Computed values

When a (001) slab of PtCo (thickness ≈ 9 Å, indexed as {10-10} in the underlying hexagonal cell, Fe substituted for the outermost Pt) is calculated with GGA-PBEsol, the electronic density of states near the Fermi level (within about 0.2 eV) is 0.960 states/eV per atom, the spin polarization P close to the Fermi level is -61.88 % and the highest spin moment of any atom is 2.915 Bohr magnetons.
When a neutral N vacancy (next to 2 Si) in ZrSi4GeN8 (I-4) (28-atom cell, from the pure elements) is calculated with GGA-PBE, the defect formation enthalpy ΔH$_f$ is 2.95 eV.
When the (11-20) surface of wurtzite GaSb (P63mc) (10.8 Å film) is calculated with GGA-PBEsol, the E$_{vac}$ − E$_{CBM}$ is 3.89 eV. When GaSb (cubic, F-43m) is measured, the electron affinity is 4.06 eV (300 K).
When rock-salt LuS (Fm-3m) is calculated with PBE+D3(BJ), the atomic volume is 18.8 Å^3/atom. In experiments on it, the volume is 19.12 Å³/atom (diffraction).
When a sheet of beta-InSe (P63/mmc) (3 layers) is calculated with PBEsol+D3(BJ), the E$_{vac}$ − E$_{CBM}$ is 4.79 eV. In the lab, InSe (layered, R3m) shows an electron affinity of 4.45 eV (few layers).
We ran PBE+rVV10L on the (010) surface of orthorhombic ordered Zr$_{0.5}$Ti$_{0.5}$Si (Pmn2$_1$) (slab thickness = 20.1 Å) and found that its calculated E$_g$ is 0.00 eV.
When a neutral vacancy on the tantalum sublattice (site 1 of 2) in monoclinic Nb$_2$TaP$_3$ (Cm) (36-atom simulation cell, with respect to the elemental phases) is calculated with r²SCAN (remark: doubtful: it includes the strain energy of another functional's geometry), the defect formation enthalpy ΔH$_f$ is 4.20 eV.
When La substituting for Rb in RbMo3Te3 (P63/m) (1 in 4) is calculated with GGA-PBE, the calculated E$_{LUMO}$ − E$_{HOMO}$ is 0.000 eV.
We ran LDA on a neutral vacancy on the arsenic sublattice (next to 2 Ga and 2 In) in orthorhombic In$_3$GaPAs$_3$ (Amm2) (32-atom simulation cell) (remark: doubtful) and found that its M$_{tot}$ per cell is 0.318 Bohr magnetons and its highest spin moment of any atom is 0.030 Bohr magnetons.
When rhombohedral In$_2$GaScO$_6$ (R3) is calculated with GGA-PBE, the E$_{form}$ is -2.09 eV/atom.
When a neutral vacancy on the gallium sublattice (site 3 of 3) in monoclinic Al$_2$Ga$_3$InN$_6$ (Cm) (36-atom simulation cell) is calculated with r²SCAN, the M$_{tot}$ per cell is 3 Bohr magnetons and the highest spin moment of any atom is 0.530 Bohr magnetons.
When trigonal ordered MoSe$_{0.25}$Te$_{1.75}$ (P3m1) is calculated with HSE06, the calculated largest spacing between adjacent energy levels near the Fermi level is 0.885 eV and the calculated E$_{LUMO}$ − E$_{HOMO}$ is 0.885 eV.
We ran GGA-PBE on neutral lithium in an interstitial position in hexagonal TaSiC$_2$ (P6$_3$mc) (32-atom simulation cell) and found that its electronic density of states near the Fermi level (within about 0.4 eV) is 0.355 states/eV per atom.
We ran GGA-PBEsol on a neutral Ta-on-Nb antisite in Ta3Nb (Fm-3m) (32-atom cell, Ta-rich) and found that its defect formation enthalpy ΔH$_f$ is 0.01 eV.
We ran PBE0@PBE on the (010) surface of orthorhombic ZnCaF$_4$ (Cmmm) (slab thickness = 7.1 Å) and found that its calculated minimum direct band gap is 8.104 eV.
When a nanosheet of tetragonal Ge$_2$CO$_2$ (I$\bar{4}$m2) (5 ML) is calculated with PBE+D3(BJ), the ionization potential is 7.50 eV.